First-principles data

CoPt3Cu3 [No. 44] ((001) plane strained biaxially by +2.25%, remaining dimensions unchanged) was studied in GGA-PBE, where its magnetic moment per atom equals 0.3 Bohr magnetons per atom.
Within r²SCAN, 2H-GaSb (uniaxially strained by -1.2% along [11-20]) (remark: without LO-TO splitting) is found to have a top zone-centre optical mode of 229 cm-1. Experimentally, unstrained GaSb (zinc blende, F-43m) has a highest zone-centre phonon of 225.6 cm⁻¹ (Raman scattering).
Within PBE0@PBE, MgZn3O4 [No. 6] ([001]–[100] shear strain: +1.5%) is found to have a calculated lowest direct bandgap of 3.846 eV. As measured, Mg0.25Zn0.75O (alloy, wurtzite, P63mc) has a band gap of 3.8 eV (film, 300 K, optical absorption).
Zr4Mo2BN [No. 164] was studied in PET-MAD-S 1.6 (machine-learned potential) (remark: without LO-TO splitting), where its top zone-centre optical mode equals 575 cm-1.
Within GGA-PBE, zinc-blende CuCl [F-43m] is found to have a ΔEf of -0.4 eV/atom. Measurements on CuCl (F-43m) find a formation enthalpy of -137 kJ/mol, or -0.71 eV/atom (298 K).
Within GGA-PBEsol, GaAl2Sb3 [No. 44] is found to have a ΔEf of -0.1 eV/atom.
Within LDA, SnSi4Ge5 [No. 160] ((0001) plane strained biaxially by -3%, remaining dimensions unchanged) is found to have an electronic DOS in a window of about ±0.2 eV centered on the Fermi energy of 0.094 states/eV per atom.
Ta2MoVC4 [No. 12] ((001) plane strained biaxially by +2%) was studied in GGA-PBE, where its electronic DOS in a window of about ±0.2 eV centered on the Fermi energy equals 0.410 states/eV per atom, its energy relative to the unstrained structure equals 16.69 meV per atom and its mean in-plane normal stress in the tension-positive convention equals 12.32 GPa.